Calculated properties

DFT (LDA) predicts that ReSTe (P-6m2, hexagonal) has a density of states within about 0.2 eV of the Fermi level of 0.870 states/eV per atom.

DFT-PBEsol gives Ni3CdO4 (C2/m, monoclinic) (+2.25% shear strain between [100] and [001]) a net magnetic moment of 0.00 μB per atom.

Experimentally, GeS (Pnma) has a smallest direct gap of 1.6 eV (single crystal, room-temperature absorption). PBE0 gives orthorhombic GeS a calculated smallest direct gap of 2.577 eV.

In the lab, unstrained SiC (6H, P63mc) shows a hole mass of 1 m_e (single overall value). DFT-PBEsol predicts that 2H-SiC (P6_3mc, hexagonal) (+1.5% shear strain between [1-100] and [0001]) has a hole mass (harmonic mean over directions) of 0.706 m_e, an energy relative to the unstrained cell of 1.090 meV/atom and a shear stress of 2.248 GPa.

PET-OMat-S (machine-learned potential) predicts that W2Ti2CN (I-4m2, tetragonal) (remark: without LO-TO splitting) has a highest zone-center phonon frequency of 771 cm⁻¹.

SCAN gives InScYN3 (I4mm, tetragonal) (-1% biaxial strain in the (100) plane) an energy relative to the unstrained cell of 3.908 meV/atom and a mean in-plane stress, positive in tension of -4.273 GPa.

SCAN predicts that BaCO3 (Pnma, orthorhombic) has a hole mass (harmonic mean over directions) of 2.376 m_e.

DFT-PBE gives SnCoRu2 (Fm-3m, cubic) (remark: doubtful: the run may have ended in a false, metastable or unconverged electronic or spin state) a net magnetic moment of 0.00 μB per atom.